Calculated properties

trizinc dinitride (Ia3̄)
functional: DFT (r2SCAN)
bulk elastic modulus: 152 GPa

Ba₂HfTaO₆ (Fm3̄m)
functional: DFT (r2SCAN)
bulk elastic modulus: 183 GPa

BaMnFeF7 (P21/c)
functional: r2SCAN+U
bulk elastic modulus: 58 GPa

Nb₆AlSn (Pm3̄)
functional: DFT (r2SCAN)
bulk elastic modulus: 166 GPa

PdPtSe2 (Pmmm)
functional: r2SCAN+rVV10
bulk elastic modulus: 106 GPa

Sc₁₉Zr₈N₂₆ (Fm3̄m)
functional: DFT (r2SCAN)
bulk elastic modulus: 222 GPa

Cr(IO₃)(SeO₃) (P3)
functional: r2SCAN+U
bulk elastic modulus: 50 GPa

CaYAlGe₂ (Pnma)
functional: DFT-PBEsol
bulk elastic modulus: 73 GPa

sulvanite-type Cu3TaSe4 (P-43m)
functional: r2SCAN+rVV10
bulk elastic modulus: 41 GPa

RbNaMgSb (P4/nmm)
functional: DFT (r2SCAN)
bulk elastic modulus: 16 GPa

CaMg₃Ti₄O₁₂ (R3)
functional: DFT (r2SCAN)
bulk elastic modulus: 168 GPa

BaCa8Pd (P-31m)
functional: DFT (r2SCAN)
bulk elastic modulus: 17 GPa

Th2S3-type dititanium trioxide
functional: DFT (r2SCAN)
bulk elastic modulus: 259 GPa
experiment: bulk modulus 296 GPa (powder, synchrotron X-ray diffraction in a diamond anvil cell)

Rb₃Ca₂VMo₂O₁₂ (C2)
functional: DFT (r2SCAN)
bulk elastic modulus: 43 GPa

Sr4CdSi7 (R3)
functional: DFT (r2SCAN)
bulk elastic modulus: 57 GPa

RbCuTeSe₃ (P2₁2₁2₁)
functional: DFT (r2SCAN)
bulk elastic modulus: 18 GPa

PtPo7O16 (C2/c)
functional: DFT (r2SCAN)
bulk elastic modulus: 64 GPa

GePoO4 (I41/a)
functional: DFT (r2SCAN)
bulk elastic modulus: 189 GPa

CaWN₂ (R3m)
functional: DFT (r2SCAN)
bulk elastic modulus: 244 GPa

Mn₃InO₆ (Ia3̄)
functional: DFT (r2SCAN)
bulk elastic modulus: 165 GPa

LiAsSe₂ (Cc)
functional: r2SCAN+rVV10
bulk elastic modulus: 25 GPa

ErCoB₂ (Pnma)
functional: DFT (r2SCAN)
bulk elastic modulus: 160 GPa

Cs₂CdSnSe₄ (C2/c)
functional: r2SCAN+rVV10
bulk elastic modulus: 22 GPa

AgAu₃O₆ (P1)
functional: DFT (r2SCAN)
bulk elastic modulus: 99 GPa

LiNbO3-type zinc metatitanate
functional: r2SCAN+rVV10
bulk elastic modulus: 202 GPa

Cs₃KPdPtC₄ (Cm)
functional: DFT (r2SCAN)
bulk elastic modulus: 34 GPa

Hg(IO3)2 (P21)
functional: r2SCAN+rVV10
bulk elastic modulus: 47 GPa

lutetium tritelluride (Cmcm)
functional: r2SCAN+rVV10
bulk elastic modulus: 48 GPa

CuHfO₃ (P2₁/c)
functional: r2SCAN+U
bulk elastic modulus: 188 GPa

Zr₃GaB (Pm3̄m)
functional: DFT (r2SCAN)
bulk elastic modulus: 121 GPa

MgZnBe₄N₄ (P3̄m1)
functional: DFT (r2SCAN)
bulk elastic modulus: 205 GPa

NaBaN (P213)
functional: DFT (r2SCAN)
bulk elastic modulus: 43 GPa